DFT results

[r²SCAN] MgNb2O6 (P-3): computed direct gap Eg^dir = 4.10 eV; vs observed: MgNb2O6 (Pbcn): optical gap 4.2 eV (single crystal, 15 K, optical absorption edge)
[r²SCAN+rVV10] LiSi₂P₅ (C2/m), temperature: 300: maximum directional lattice thermal conductivity at 300 K from the Boltzmann transport equation with r2SCAN = 12.03 W/m-K, lowest directional κL at 300 K (r2SCAN+vdW) = 1.34 W/m-K, κL,max/κL,min (r2SCAN+vdW, 300 K) = 9.0, directionally averaged lattice thermal conductivity κl at 300 K for a monoisotopic composition (Peierls–Boltzmann equation, r2SCAN) = 5.15 W/m-K, average frequency-normalised phonon broadening at 300 K from r2SCAN including dispersion interactions = 2.4 %, fraction of the phonon thermal conductivity carried by interband tunneling at 300 K (r2SCAN BTE) = 4 %
[a switching path (energies and Berry phases in r²SCAN)] NaNbMoO₆ (P2₁): intrinsic coercive field = 29.5 MV/cm
[DD-RSH-CAM with spin-orbit coupling] CsTl₇(TeO₃)₄ (P1): computed Eg = 3.85 eV